With PBE, we obtain for the magnesium zinc sulfide Mg6ZnS7 [R-3m] (under biaxial strain of -0.75% in the (0001) plane) an atomic volume of 17.5 Å³ per atom.
Calculations on Hf3P2Se2S [Amm2] (at a pressure of 3 GPa) with PBE yield an atomic volume of 19.7 Å³ per atom.
Calculations on the Ag-Cu-Sn compound AgCu2Sn [Amm2] (under biaxial strain of +1% in the (100) plane) with PBEsol yield an atomic volume of 15.6 Å³ per atom.
Calculations on R-Nb2O5 [C2/m] (uniaxial [100] strain of -1%) with PBEsol yield an atomic volume of 13.9 Å³ per atom. As measured, unstrained Nb2O5 (C2/m) has a volume of 14.64 Å³/atom (diffraction).
With PBE, we obtain for ZrHfSiN3 [P3m1] an atomic volume of 10.6 Å³ per atom.
Calculations on the tantalum niobium phosphide TaNb3P4 [P1] (ordered, space group C2) with PBEsol yield an atomic volume of 15.5 Å³ per atom.
Calculations on the rubidium calcium chloride Rb3Ca2Cl7 [I4/mmm] (under biaxial strain of -2% in the (110) plane) with PET-MAD-S 1.6 (machine-learned potential) yield an atomic volume of 31.6 Å³ per atom.
With SevenNet-0 (machine-learned potential), we obtain for wolframite-type WMnO4 (under biaxial strain of +1.5% in the (100) plane) an atomic volume of 12.4 Å³ per atom. In experiments on unstrained WMnO4 (P2/c), the volume is 11.50 Å³/atom (diffraction).